* InAl2GaO6 [R3], +1% biaxial strain in the (0001) plane: HSE06 calculated band gap 4.39 eV
* ordered MoSe0.5Te1.5 [#156], +1% strain applied along the [11-20] axis: LDA E_strain 0.977 meV/atom, axial stress under uniaxial loading (tensile positive) 1.319 GPa
* SnVS3Se [#156]: PBE electronic DOS in a window of about ±0.2 eV centered on the Fermi energy 0.460 states/eV per atom, spin polarization ratio near the Fermi energy 71.75 %, maximum site-projected spin moment 1.512 μB
* lead metastannate [#99]: PBEsol ΔHf -1.48 eV atom⁻¹
* SiSb2 [#205]: rSCAN ΔHf 0.28 eV atom⁻¹
* ordered Sn0.25Ge0.25Si0.5O2 [#65]: PBEsol harmonic mean of the directional hole effective masses 1.350 m0
* GaAlAsSb [Pmm2], on the lattice of GaAlPSb: SevenNet-0 (machine-learned potential) (remark: without LO-TO splitting) highest phonon wavenumber at q = 0 (without LO–TO splitting) 324 cm-1
* cubic potassium tantalate, +3% strain along [110], no Poisson relaxation: PBEsol frequency of the lowest Γ-point optical mode (negative values denote imaginary frequencies) -141.5 cm-1, mean high-frequency relative permittivity 5.630, orientationally averaged refractive index in the long-wavelength limit 2.373 [experimental value: unstrained KTaO3 (Pm-3m): electronic permittivity = 4.592; unstrained KTaO3 (cubic, Pm-3m): refractive index = 2.24 (single crystal, at 623 nm)]
* ordered Sn0.5Si0.5O2 [#164]: SevenNet-0 (machine-learned potential) B0 99 GPa
* LuScTi2O7 [C2/c]: PBE (remark: doubtful: it includes the strain energy of another functional's geometry) E − E(C2 ordering) 4.082 meV/atom
* Sn2CdPb2Te5 [#99]: r2SCAN V/N 31.7 Å3/atom
* M'-lutetium tantalate [#13]: AM05 harmonic mean of the directional hole effective masses 1.944 m0
* Lu4AsPSe3 [#187]: PET-MAD-S 1.6 (machine-learned potential) frequency of the lowest Γ-point optical mode (negative values denote imaginary frequencies) -30.16 cm-1
* Hg5LiO3F5 [#160], fixed LiCd5O3F5 cell: PBEsol nearest-neighbor distance averaged over all atoms 2.100 Å, average distance from the Hg site to the atoms in its nearest-neighbour shell 2.328 Å
* ordered HgS0.5Se0.5 [#166]: PBE elastic tensor component C13 48.27 GPa, elastic tensor component C33 88.32 GPa, elastic tensor component C44 15.12 GPa, VRH Poisson's ratio 0.375, vL (polycrystal) 3.016 km/s, polycrystalline transverse sound velocity 1.347 km/s
* Mg7CaGe4 [#215], fixed CaMg7Si4 cell: HSEsol calculated band gap 0.76 eV
* Ga3Ti2Hf3 [#193], +1.6% biaxial strain parallel to (0001): PBE (remark: doubtful) electronic DOS in a window of about ±0.4 eV centered on the Fermi energy 0.927 states/eV per atom
* ordered Cd0.25Zn0.75S0.75Se0.25 [#160], -1.5% strain applied along the [0001] axis: Stillinger-Weber (force field) V/N 21.7 Å3/atom
* β′-AlNi2Ti: PBE V/N 12.8 Å3/atom
* ZnBa2Sb2 [#72], +0.5% biaxial strain parallel to (001): PBEsol V/N 34.9 Å3/atom [experimental value: unstrained ZnBa2Sb2 (Ibam): volume = 35.37 Å³/atom (200 K, diffraction)]
* RuNiAl2 [Cmmm]: LDA electronic DOS in a window of about ±0.2 eV centered on the Fermi energy 0.244 states/eV per atom
* SnSi4C5 [Imm2], -4.5% biaxial strain in the (001) plane: LDA calculated band gap 0.31 eV
* ordered AlP0.75As0.25 [#115]: SevenNet-l3i5 (machine-learned potential) elastic tensor component C44 53.00 GPa, VRH Poisson's ratio 0.296, empirically estimated Vickers hardness 5.902 GPa, vL (polycrystal) 7.103 km/s, polycrystalline transverse sound velocity 3.822 km/s, θD from elastic constants 457.6 K
* Au2Ag [P63/mmc]: EAM (force field) V/N 17.2 Å3/atom